Calculated properties

Q: What does MACE-MPA-0 (machine-learned potential) give for TlAsTe2 (No. 160) (remark: without LO-TO splitting)?
A: The top optical phonon is 190 cm⁻¹.

Task: estimate the HSE06+D3(BJ) result for Ga2SeS (P3m1) (remark: without LO-TO splitting).
Answer: top optical phonon 353 cm⁻¹
Experiment gives GaSe0.5S0.5 (alloy, layered hexagonal, P63/mmc) a highest zone-centre phonon of 340 cm⁻¹ (Raman spectroscopy).

Q: What does r²SCAN give for CdZnTe2 (Pmn21) (remark: without LO-TO splitting)?
A: The top optical phonon is 173 cm⁻¹.

Q: What does GGA-PBEsol give for fergusonite lutetium orthotantalate (No. 15) (remark: without LO-TO splitting)?
A: The top optical phonon is 808 cm⁻¹.